DFT results

Q: What does r²SCAN give for a (100)-oriented surface of monoclinic Ti4ZrN5 (No. 12) (13.1 Å thick film)?
A: The density of states within about 0.2 eV of the Fermi level is 0.339 states/eV per atom.

Q: What does r²SCAN give for a (11-20)-oriented surface of rhombohedral PdIr (No. 166) (8.2 Å thick film)?
A: The density of states within about 0.2 eV of the Fermi level is 1.349 states/eV per atom.

Q: What does r²SCAN give for L12 Fe3Pt (Pm-3m)?
A: The density of states within about 0.2 eV of the Fermi level is 0.960 states/eV per atom, the mean Fermi velocity is 3.083 10⁵ m/s, the spin polarisation near the Fermi level is -78.84 % and the largest spin moment on one atom is 3.042 μB.
In the lab, it shows an ordered moment of 2.7 μB (ordered fcc, for Fe).

Q: What does GGA-PBE give for the (100) surface of rutile VO2 (P42/mnm) (11.5 Å film)?
A: The density of states within about 0.2 eV of the Fermi level is 0.461 states/eV per atom, the spin polarisation near the Fermi level is 96.42 % and the largest spin moment on one atom is 0.949 μB.

Task: estimate the GGA-PBEsol result for a (001) film of NiSi (about 8 Å thick, with Ge for the outermost Si).
Answer: density of states within about 0.2 eV of the Fermi level 0.377 states/eV per atom

Task: estimate the LDA (VWN) result for cubic GaAg2Li (No. 225).
Answer: density of states within about 0.2 eV of the Fermi level 0.281 states/eV per atom and mean Fermi velocity 11.77 10⁵ m/s

Task: estimate the GGA-PBEsol result for SrN2 (I4/mmm).
Answer: density of states within about 0.2 eV of the Fermi level 0.514 states/eV per atom and mean Fermi velocity 5.043 10⁵ m/s

Task: estimate the r²SCAN result for a (10-10) film of WN (about 8 Å thick).
Answer: density of states within about 0.2 eV of the Fermi level 0.469 states/eV per atom

Task: estimate the GGA-PBE result for the (110) surface of RuNiAl3 (I4mm) (6.5 Å film).
Answer: density of states within about 0.2 eV of the Fermi level 0.482 states/eV per atom

Q: What does GGA-PBE give for hexagonal Ti2NCl (No. 187)?
A: The density of states within about 0.2 eV of the Fermi level is 0.501 states/eV per atom, the mean Fermi velocity is 2.688 10⁵ m/s, the shear modulus (Hill average) is 106.9 GPa, the Young's modulus (Hill average) is 254.7 GPa, the elastic constant C11 is 301.1 GPa and the elastic constant C12 is 79.93 GPa.

Task: estimate the PBE+SOC result for a (11-20)-oriented surface of hexagonal PtLi2 (No. 191) (10.4 Å thick film).
Answer: density of states within about 0.2 eV of the Fermi level 0.311 states/eV per atom

Task: estimate the GGA-PBE result for tetragonal ditantalum silicide (Ta2Si) (No. 140).
Answer: density of states within about 0.2 eV of the Fermi level 0.555 states/eV per atom

Task: estimate the optB86b-vdW result for orthorhombic NiZrSi2 (No. 31).
Answer: density of states within about 0.2 eV of the Fermi level 0.280 states/eV per atom

Q: What does r2SCAN+rVV10 give for the (0001) surface of Mg3Au (P63/mmc) (4.3 Å film) (remark: doubtful)?
A: The density of states within about 0.2 eV of the Fermi level is 0.342 states/eV per atom.

Q: What does r2SCAN+D3(BJ) give for the (110) surface of beta-LiAl (Fd-3m) (20.2 Å film)?
A: The density of states within about 0.2 eV of the Fermi level is 0.155 states/eV per atom.

Task: estimate the GGA-PBE result for a (110)-oriented surface of orthorhombic Al2CuRu (No. 67) (8.6 Å thick film).
Answer: density of states within about 0.2 eV of the Fermi level 0.509 states/eV per atom

Q: What does DFT-LDA give for a (11-20)-oriented surface of rhombohedral Ti2CN (No. 166) (7.5 Å thick film)?
A: The density of states within about 0.2 eV of the Fermi level is 0.341 states/eV per atom.

Task: estimate the DFT-LDA result for tetragonal dicobalt boride (Co2B) (No. 140).
Answer: density of states within about 0.2 eV of the Fermi level 1.133 states/eV per atom, spin polarisation near the Fermi level -48.59 % and largest spin moment on one atom 0.799 μB
In the lab, it shows an ordered moment of 0.764 μB (for Co, saturation magnetization).

Task: estimate the vdW-DF-cx result for a (001)-oriented surface of orthorhombic Ta2ZrC3 (No. 71) (9.6 Å thick film).
Answer: density of states within about 0.2 eV of the Fermi level 0.373 states/eV per atom

Q: What does PBEsol+SOC give for a (001)-oriented surface of rock-salt aluminum arsenide (5.2 Å thick film)?
A: The density of states within about 0.2 eV of the Fermi level is 0.468 states/eV per atom.

Q: What does GGA-PBE give for a (100)-oriented surface of monoclinic Co4Ru3 (No. 12) (8.2 Å thick film)?
A: The density of states within about 0.2 eV of the Fermi level is 1.649 states/eV per atom.

Q: What does r2SCAN+D3(BJ) give for a (010)-oriented surface of monoclinic In2Mg (No. 12) (10.8 Å thick film)?
A: The density of states within about 0.2 eV of the Fermi level is 0.406 states/eV per atom.

Q: What does GGA-PBEsol give for the (110) surface of EuB6 (Pm-3m) (11.7 Å film) (remark: doubtful)?
A: The density of states within about 0.2 eV of the Fermi level is 0.499 states/eV per atom and the spin polarisation near the Fermi level is 66.99 %.

Q: What does GGA-PBEsol give for a (010)-oriented surface of orthorhombic PtIrSi2 (No. 26) (6.0 Å thick film)?
A: The density of states within about 0.2 eV of the Fermi level is 0.433 states/eV per atom.